Simulation summary

[PBE+D3(BJ)] InGaSe2 (P63mc), sheet, 3 layers: avg. NN distance r_NN = 2.572 angstrom, distance between the outermost atomic planes = 21.54 angstrom, average layer spacing d_avg = 8.207 angstrom
[r2SCAN+D4] In2Al4Ga2As5N3 (Pm): DOS within ~0.4 eV of E_F = 0.055 states/eV per atom
[LDA] dialuminum trisulfide(10-10) (R-3c), thickness t = 5.2 Å: surface energy γ = 0.7 J m⁻²
[PW91] Pd3P (Pnma), (010) surface, 3.7 Å film (remark: doubtful: it includes the strain energy of another functional's geometry): surface energy γ = 1.2 J m⁻²
[rev-vdW-DF2] PbSb2Te4 (R-3m), 2D slab, 2 ML: ionisation energy = 5.0 eV
[PBE+D3(BJ)] Ga2Al2N2AsP (P2), neutral O in an interstitial position, 32-atom host supercell, chemical potentials taken from the elemental phases (remark: doubtful: it includes the strain energy of another functional's geometry): energy of formation = -1.2 eV
[MACE-MPA-0 (machine-learned potential)] Ba3Cd2As4(010) (C2/m), thickness t = 9.3 Å: surface energy γ = 0.6 J m⁻²
[PBEsol] titanium(IV) oxide(B), (110) facet, thickness t = 10.7 Å: surface energy γ = 0.7 J m⁻² [observed: TiO2 (rutile, P42/mnm): mean surface energy 2.2 J/m² (anhydrous surface)]
[PBEsol] zircon (ZrSiO4), (100) facet, thickness t = 9.9 Å: avg. NN distance r_NN = 1.716 angstrom, film thickness measured between the outermost atomic centers = 8.961 angstrom, minimum nearest-neighbour distance = 1.621 angstrom
[r2SCAN+SOC] HfTiGa4 (I-4m2), Si substituting for Ga (next to 6 Ga, 2 Hf and 4 Ti), 1 in 16: DOS within ~0.4 eV of E_F = 0.356 states/eV per atom
[PBE+D3(BJ)] CuPt-type In0.5Al0.5P: calculated widest DOS gap near the Fermi level E_F = 1.402 eV, calculated energy gap between occupied and unoccupied states = 1.402 eV [observed: In0.5Al0.5P (alloy, F-43m): smallest direct gap 2.61 eV (film, 6e+17 carriers per cm³, p-type cladding layer in laser structure, photoreflectance)]
[LDA] CoNiSi4 (R-3m), neutral Ni-on-Co antisite defect, 24-atom host supercell, chemical potentials taken from the elemental phases (remark: doubtful: it includes the strain energy of another functional's geometry): energy of formation = 0.5 eV
[PBE0@PBE] 2H-SnS2 (P-3m1), sheet, 1 layer: ionisation energy = 7.8 eV [observed: SnS2 (P-3m1): ionisation energy 6.44 eV (single crystal, 300 K, slight surface contamination, possible band bending, XPS)]
[HSE06@PBE] zinc blende gallium monophosphide(110) (F-43m), thickness t = 7.7 Å: ionisation energy = 5.8 eV [observed: ionisation energy 5.95 eV ((110) face)]
[PBE+D3(BJ)+U] Sn3CuO4 (P4mm), neutral O vacancy (next to 2 Cu), 32-atom cell: DOS within ~0.4 eV of E_F = 0.171 states/eV per atom
[r2SCAN] Ti4Ru5Ni (P4/mmm), Fe replacing Ru (next to 4 Ni, 6 Ru and 4 Ti), doped with 20% iron: DOS within ~0.4 eV of E_F = 0.475 states/eV per atom, degree of spin polarisation around E_F = -39.08 %, net spin magnetisation per cell = 3.098 μ_B, largest single-site spin moment (m_max) = 2.789 μ_B